ordered W0.5Mo0.5S2 (P-6m2, #187) was studied in optB88-vdW, where its heat of formation equals -1.2 eV per atom.
ordered Si1.5Ge0.5C (Cm, #8) was studied in PET-MAD-S 1.6 (machine-learned potential) (remark: without LO-TO splitting), where its highest Γ-point phonon frequency equals 800 cm-1.
Within GGA-PBEsol, Ni3Cu3Sn2 (Pm, #6) (+1.5% [001] uniaxial strain) is found to have a first-shell Ni bond distance (max.) of 2.851 angstrom and an average lateral strain of -0.502 %.
Hg2SSe (P3m1) (+1% uniaxial strain along [0001]) was studied in PET-OMat-S (machine-learned potential), where its lowest zone-centre optic mode frequency (negative when imaginary) equals 24.47 cm-1.
Sn2CGe (P3m1, #156) was studied in SevenNet-0 (machine-learned potential) (remark: doubtful: it relaxed to a cell whose proportions differ from the given one's by over 8%; without LO-TO splitting), where its highest Γ-point phonon frequency equals 492 cm-1.
CoAl (P2/m, #10) was studied in r2SCAN meta-GGA (remark: doubtful: it includes the strain energy of another functional's geometry), where its heat of formation equals -0.4 eV per atom. As measured, CoAl (Pm-3m) has a formation enthalpy of -110 kJ/mol (thermochemical measurement).
Within r2SCAN meta-GGA, bct Sn (I4/mmm, #139) (remark: doubtful: it relaxed to a cell whose proportions differ from the given one's by over 8%) is found to have an average volume per atom of 27 Å³/atom. In the lab, it shows a volume of 29.51 Å³/atom (diffraction).
CdZnS2 (R3m) (-3% biaxial strain in the (0001) plane) was studied in GGA-PBE, where its εzz (z normal to the (0001) plane) equals 2.144 %.
Within MS2, rock-salt PbTe (Fm-3m) is found to have an average volume per atom of 33 Å³/atom. Measurements on it find a volume of 33.90 Å³/atom (diffraction).
Within PET-MAD-S 1.6 (machine-learned potential), Cu2AuAg (Pmm2) is found to have an average volume per atom of 15 Å³/atom.
Mo2GaC MAX phase (P63/mmc, #194) (under biaxial strain of -1.2% in the (11-20) plane) was studied in r2SCAN meta-GGA, where its lattice parameter a equals 3.045 angstrom, its lattice parameter c equals 12.91 angstrom, its density ρ equals 8.664 g/cm³, its average nearest-neighbor distance equals 2.253 angstrom, its minimum distance from Ga to its nearest neighbors equals 2.720 angstrom and its first-shell Ga bond distance (max.) equals 3.099 angstrom. As measured, unstrained Mo2GaC (P63/mmc) has a = 3.01, c = 13.18 Å (powder) and a density of 8.79 g/cm³ (theoretical density from lattice parameters).
Y2NAs (P3m1, #156) was studied in r2SCAN meta-GGA, where its hole effective mass (harmonic mean over directions) equals 1.369 m_0.
Within MACE-MPA-0 (machine-learned potential), LiCuO2 (Cmcm) is found to have a heat of formation of -1.2 eV per atom.
Within GGA-PBE, Tm3Co2Al6 (Pmmn) is found to have a heat of formation of -0.4 eV per atom.
Within GGA-PBE, CoNi3W8 (Pm-3m) is found to have a net spin moment of 0.2 Bohr magnetons per atom.
Within r2SCAN meta-GGA, AlS (I4/mcm, #140) (at 2 GPa) is found to have a lattice parameter a of 7.484 angstrom, a lattice parameter c of 5.702 angstrom, a density ρ of 2.456 g/cm³, an average nearest-neighbor distance of 2.395 angstrom and an average Al-site bond length (first coordination sphere) of 3.043 angstrom.
Within GGA-PBE, Fe9Ir3B4 (Pm, #6) is found to have a lattice parameter a of 4.454 angstrom, a b lattice parameter of 6.941 angstrom, a lattice parameter c of 5.440 angstrom and a β (conventional cell) of 90.00 deg.
Y2GaPb2As (Amm2, #38) was studied in GGA-PBE, where its average volume per atom equals 26 Å³/atom.
Ag2Se (Fm-3m, #225) was studied in r2SCAN meta-GGA, where its heat of formation equals -0.1 eV per atom. As measured, Ag2Se (P212121) has a formation enthalpy of -38 kJ/mol, or -0.131 eV/atom (298 K).
RuCo2Si6 (Immm, #71) was studied in DFT-LDA, where its DOS within ~0.2 eV of EF equals 0.450 states/eV per atom.
TeMoO6 (P4/mmm) was studied in GGA-PBEsol, where its average volume per atom equals 14 Å³/atom.
Within GGA-PBEsol, hcp Y (P63/mmc, #194) is found to have an average volume per atom of 31 Å³/atom. In experiments on it, the volume is 33.79 Å³/atom (diffraction).
Within GGA-PBEsol, GaAl3AsSb3 (Cm, #8) (under biaxial strain of -2% in the (100) plane) is found to have an average volume per atom of 27 Å³/atom.
Within GGA-PBE, Pt3TeO6 (R3, #146) (remark: doubtful: it includes the strain energy of another functional's geometry) is found to have a heat of formation of -0.1 eV per atom.
Within GGA-PBEsol, orthorhombic perovskite KNbO3 (under biaxial strain of -1% in the (100) plane) is found to have a lattice parameter a of 3.982 angstrom, a b lattice parameter of 5.625 angstrom, a lattice parameter c of 5.641 angstrom, a density ρ of 4.731 g/cm³, an average nearest-neighbor distance of 2.086 angstrom and a minimum distance from Nb to its nearest neighbors of 1.897 angstrom. As measured, KNbO3 (perovskite, Amm2) has a = 4.007 Å (on the paper's own axes). As measured, unstrained KNbO3 (rhombic, Amm2) has a density of 4.64 g/cm³.
RuNbO4 (Cmmm, #65) was studied in SevenNet-l3i5 (machine-learned potential) (remark: without LO-TO splitting), where its highest Γ-point phonon frequency equals 653 cm-1.
Ca3H2I4 (I4/mmm, #139) was studied in r2SCAN meta-GGA, where its lattice parameter a equals 9.050 angstrom, its lattice parameter c equals 8.595 angstrom, its density ρ equals 2.971 g/cm³, its average nearest-neighbor distance equals 2.650 angstrom, its minimum distance from I to its nearest neighbors equals 3.051 angstrom and its first-shell I bond distance (max.) equals 3.203 angstrom.
Within PET-OMAD-S (machine-learned potential), HfSnSi2O8 (P2, #3) (under biaxial strain of -1% in the (010) plane) is found to have a ΔE vs. the undeformed cell of 1.748 meV atom⁻¹ and a mean biaxial stress (tension positive) of -2.559 GPa.
Within DFT-LDA, W3AlC2 (P63/mmc, #194) (under biaxial strain of +0.75% in the (0001) plane) is found to have a theoretical E_gap of 0.0 eV.
Within PBE+U, Rb2VO3 (Cmce, #64) is found to have a maximum site-projected spin moment of 0.930 Bohr magnetons.
Within r2SCAN meta-GGA, Ti3Se4 (C2/m) is found to have a net spin moment of 0.5 Bohr magnetons per atom.
Nb2CN (P4/mmm) (+1% biaxial strain in the (001) plane) was studied in PET-OMAD-S (machine-learned potential), where its ΔE vs. the undeformed cell equals 4.413 meV atom⁻¹ and its mean biaxial stress (tension positive) equals 6.253 GPa.